According to GFN1-xTB (tight binding), orthorhombic B8P6SbAs [Amm2] (ε = -3.6% along [001], all other strain components zero) has an electron band mass of 0.50 m₀.

According to HSE06, cuprite Cu2O (shear strain of +6.75% between the [110] and [001] directions) has an electron band mass of 0.88 m₀. In the lab, unstrained Cu2O (cuprite, Pn-3m) shows an electron mass of 0.99 m_e.

At the LDA level, tetragonal Cd4ZnSe5 [I-4] shows an electron band mass of 0.05 m₀.

According to PBEsol, Ba4Hf3O10 [I4/mmm] has an electron band mass of 0.49 m₀.

At the r²SCAN level, tetragonal Ca2SnMg2Se5 [I4mm] (cell parameters taken from Pb2SnMg2Se5) (remark: doubtful) shows an electron band mass of 0.27 m₀.

At the r²SCAN level, Pb2Mg2SSe3 [P4mm] (at 6 GPa) (remark: doubtful) shows an electron band mass of 0.32 m₀.

At the revTPSS level, Ge2TeS3 [C2] (-1% uniaxial strain along [010]) shows an electron band mass of 0.42 m₀.

At the rev-vdW-DF2 level, tetragonal AuCuBi2O2S2 [P-4m2] (remark: doubtful: the gap is so narrow that the bands may be inverted) shows an electron band mass of 0.26 m₀.

At the LAK level, cubic Ag2HfSO6 [Fm-3m] (under an applied pressure of 10 GPa) shows an electron band mass of 0.34 m₀.

According to TM, triclinic C14H14N4O6 [P-1] has an electron band mass of 4.36 m₀.

At the LDA level, monoclinic C2H6Zn [P2_1/c] (under an applied pressure of 2 GPa) shows an electron band mass of 0.56 m₀.

At the rSCAN level, rhombohedral RbBrCl2 [R-3m] shows an electron band mass of 1.08 m₀.

At the mTASK level, C8H6N2S6 [P21/c] shows an electron band mass of 1.09 m₀.

At the r2SCAN+SOC level, Ag2CdBr2I2 [P1] shows an electron band mass of 0.28 m₀.

At the r²SCAN level, CsZnP [P-6m2] (-1.6% uniaxial strain along [1-100]) (remark: doubtful) shows an electron band mass of 0.58 m₀.

According to HLE17, orthorhombic GaOBr [Pmmn] has an electron band mass of 0.36 m₀.

At the HSE06 level, rhombohedral K2BaSnI6 [R3] (under an applied pressure of 2 GPa) shows an electron band mass of 1.10 m₀.

At the non-SCC DFTB+LJ (tight binding) level, monoclinic C22H14N2 [P2_1/c] (under an applied pressure of 1 GPa) (remark: doubtful) shows an electron band mass of 8.24 m₀.

According to vdW-DF-cx, triclinic C6H22Br4N2Sn [P-1] (under an applied pressure of 4 GPa) has an electron band mass of 1.21 m₀.

According to SCAN+rVV10, trigonal HfTi2SnS8 [P3m1] has an electron band mass of 1.03 m₀.

According to PBEsol, rhombohedral CsICl6 [R-3] (remark: doubtful) has an electron band mass of 1.15 m₀.

At the PBEsol level, karrooite (MgTi2O5) (shear strain of +1.8% between the [010] and [100] directions) (remark: doubtful) shows an electron band mass of 1.77 m₀.

According to r²SCAN, rhombohedral K4CuBr5 [R3m] has an electron band mass of 0.53 m₀.

According to LAK, rhombohedral BaSrScNbO6 [R3] (remark: doubtful: the result may have an error that comes from the set-up or the analysis) has an electron band mass of 0.91 m₀.

At the rVV10 level, triclinic C7H16F3NO3S [P-1] (under an applied pressure of 1 GPa) (remark: doubtful: the cell isn't fully relaxed) shows an electron band mass of 1.21 m₀.

At the GLLB-SC level, hexagonal WSSe [P-6m2] ((0001) biaxial strain, ε = +0.5%) shows an electron band mass of 0.41 m₀.

At the rev-vdW-DF2 level, C22H12N2O2S [P-1] (at 4 GPa) (remark: doubtful) shows an electron band mass of 4.14 m₀.

According to HSE06, orthorhombic BaTiO3 [Amm2] has an electron band mass of 0.79 m₀. In the lab, BaTiO3 (P4mm) shows an electron mass of 6.5 m_e (n-type).

At the PBEsol level, monoclinic La2TaNbO8 [P2] (shear strain of +0.75% between the [100] and [010] directions) shows an electron band mass of 2.31 m₀.

At the PBEsol level, cubic Mg2GeO4 [Fd-3m] (under an applied pressure of 7.5 GPa) shows an electron band mass of 0.34 m₀.

At the r²SCAN level, HfZr2SiC4 [P3m1] (at 10 GPa) shows an electron band mass of 0.52 m₀.

According to HLE17, monoclinic AgAlSe2O8 [C2/m] (under an applied pressure of 6 GPa) has an electron band mass of 0.61 m₀.